DFT results

Within optB86b-vdW, a neutral Si-on-Sn antisite in Si4Ge3Sn [P3m1] (32-atom cell, from the pure elements) (remark: doubtful: it includes the strain energy of another functional's geometry) is found to have a ΔE_f of -0.59 eV. Within GGA-PBE, TiMo6 (1 1 0) [C2/m] (film 8.6 angstroms in thickness) (remark: doubtful: it includes the strain energy of another functional's geometry) is found to have a surface formation energy of 2.98 J/m2. Within GGA-PBE, the (10-10) surface of GaAl [R-3m] (6.7 Å film) is found to have a surface formation energy of 0.59 J/m2. A neutral P antisite on the As site in Al2PAs [P-4m2] (vs. pure elements, 32 atoms/cell) was studied in PET-OMAD-S (machine-learned potential), where its ΔE_f equals -0.29 eV. ZnAlInSe4 [I-4] was studied in PET-OMat-S+D3(BJ) (machine-learned potential), where its elastic stiffness constant C44 equals 29.55 GPa, its largest normal-mode wavenumber at the simulation cell's Brillouin-zone center equals 362.2 cm⁻¹, its mixing energy relative to ZnIn2Se4 and ZnAl2Se4 in the I-4 structure equals -0.774 meV/atom, its Poisson's ratio (Hill) equals 0.263, its isotropic aggregate V_P equals 3.724 km/s and its v_t (polycrystal) equals 2.112 km/s. The (11-20) surface of Cd2PCl [P3m1] (6.5 Å film) was studied in HSE, where its E_vac − E_CBM equals 3.82 eV. Within MACE-MPA-0 (machine-learned potential), CuCrS2 (11-20) [R3m] (film 7.0 angstroms in thickness) is found to have a surface formation energy of 0.51 J/m2. The (110) surface of NaAgO [F-43m] (9.9 Å film) was studied in RPBE, where its WF equals 3.25 eV. A sheet of delta-GaSe (number of layers: 4) was studied in PBE0@PBE, where its E_vac − E_VBM equals 5.92 eV. Measurements on GaSe (P-6m2) find an ionisation energy of 5.4 eV (ultraviolet photoemission in ultrahigh vacuum). W2MoSi6 [C222] was studied in LDA (remark: doubtful), where its arithmetic mean of the Voigt and Reuss shear moduli equals 160.8 GPa, its Hill Young's modulus E_H equals 393.1 GPa, its Poisson's ratio (Hill) equals 0.222, its isotropic aggregate V_P equals 7.127 km/s, its v_t (polycrystal) equals 4.260 km/s and its elastic-constant Debye temperature T_D equals 594.5 K. The (10-10) surface of Ce2ZrO6 [P-3m1] (6.6 Å film) was studied in GGA-PBEsol, where its E_vac − E_CBM equals 3.76 eV. A Zn-on-In substitution in InAlN2 [R3m] (1 out of 7) was studied in HSE06+D3(BJ), where its calculated widest gap in the density of states around E_F equals 1.913 eV and its calculated energy separation between the highest filled and lowest empty states equals 0.000 eV. When Al0.5In0.5N (alloy, wurtzite, P63mc) is measured, the optical gap is 2.56 eV (film, sputtered on sapphire, degenerate n-type 10^20-10^21 cm-3, Burstein-Moss shifted). A sheet of Sn3S2Te2Se2 was studied in GGA-PBEsol, where its E_f equals -0.25 eV per atom. CuZnO2 [P3m1] was studied in r²SCAN, where its unit-cell edge length a equals 3.193 Å and its lattice parameter c equals 5.258 Å. Within GGA-PBE, GaIn3O6 [Cm] (remark: doubtful) is found to have a directionally averaged hole effective mass (harmonic mean) of 2.691 m₀. A neutral Ta vacancy in α-Ta (32-atom simulation cell) was studied in GGA-PBEsol, where its mean density of states in a window of roughly ±0.4 eV centred on E_F equals 1.181 states/eV per atom.